First-principles data

Si3C2 [R3m]
functional: rev-vdW-DF2
density of states within about 0.2 eV of the Fermi energy: 0.156 states/eV per atom

PdNi3 [Fm-3m], at 6 GPa
functional: GGA-PBEsol
density of states within about 0.2 eV of the Fermi energy: 1.579 states/eV per atom
average electron speed at the Fermi level: 2.447 10⁵ m/s
spin polarization near the Fermi level: -51.64 %
max. atomic spin moment m$_{s}$: 0.606 Bohr magnetons

NiPt [Pm-3m, #221], in the NiAl lattice
functional: revPBE
density of states within about 0.2 eV of the Fermi energy: 1.573 states/eV per atom
average electron speed at the Fermi level: 3.348 10⁵ m/s
max. atomic spin moment m$_{s}$: 0.000 Bohr magnetons
experiment: unstrained Ni0.5Pt0.5 (alloy, Fm-3m): ordered moment 0.28 μB (for Ni, magnetic diffuse neutron scattering)

Au$_{3}$Ag$_{2}$In$_{2}$Si$_{3}$ [Pm, #6]
functional: WC
density of states within about 0.2 eV of the Fermi energy: 0.343 states/eV per atom

BaCaCu$_{2}$Se$_{4}$ [P4/mmm, #123]
functional: GGA-PBE
density of states within about 0.2 eV of the Fermi energy: 0.310 states/eV per atom

HfTiIr$_{2}$Si$_{4}$ [Pm, #6]
functional: optB88-vdW
density of states within about 0.2 eV of the Fermi energy: 0.541 states/eV per atom

Fe2SSe [P-6m2], at 6 GPa
functional: r2SCAN+SOC
density of states within about 0.2 eV of the Fermi energy: 0.822 states/eV per atom
average electron speed at the Fermi level: 2.846 10⁵ m/s

FeSi-type AuBe
functional: DFT-LDA
density of states within about 0.2 eV of the Fermi energy: 0.227 states/eV per atom